Computed values

formula	symmetry	case	method	calculated bandgap energy [eV]	lab value
AsSSe2Tl3	Cm, No. 8	+1.6% [001] uniaxial strain	GW (G0W0 from PBE)	1.46	-
LiBiO3 (lithium bismuthate)	R-3c, No. 167	-	HSE06+D3(BJ)	1.71	LiBiO3 (Pccn): optical gap 1.7 eV (diffuse reflectance)
NbTe2 (niobium ditelluride)	-	ultrathin sheet, isotropic in-plane strain of +1.2%	PBE	0.00	-
C2ISc3	P-3m1, No. 164	-	PBE	0.29	-
potassium niobium bismuth oxide K2NbBiO6	Fm-3m, No. 225	-	PBEsol	0.46	-
BGa2P3	Imm2, No. 44	under biaxial strain of +3% in the (001) plane	PBEsol+D3(BJ)	0.57	-
AlGaPSb	R3m, No. 160	-	HSE06@PBE	0.91	-
zinc-blende ZnS	F-43m	-	r2SCAN	2.72	band gap 3.6 eV (sphalerite, at Γ)
Ta4WTiC6	C2/m	-1.2% biaxial strain in the (100) plane	vdW-DF-cx	0.00	-
WC-type NbN	P-6m2	-1.6% biaxial strain in the (0001) plane	r2SCAN	0.00	unstrained NbN (δ, cubic, Fm-3m): band gap 0 eV (a metal, no gap)
hafnium titanium oxide Hf3TiO8	Pmm2, No. 25	in the Hf3ZrO8 lattice	r2SCAN	2.85	-
P2Se5	Fdd2	+2.4% biaxial strain in the (100) plane	HSE06	1.28	-
Pb4S3Se	R-3m, No. 166	-	PBEsol	0.18	-
calomel (mercurous chloride)	-	-	rev-vdW-DF2	2.12	band gap 3.5 eV
gallium aluminum oxide GaAlO3	R3m, No. 160	-	r2SCAN	0.00	GaAlO3 (alloy, R-3c): band gap 6.45 eV (film, XPS energy-loss onset)
Al2PSb	P3m1, No. 156	in the Al2AsSb lattice	HSE06	0.74	-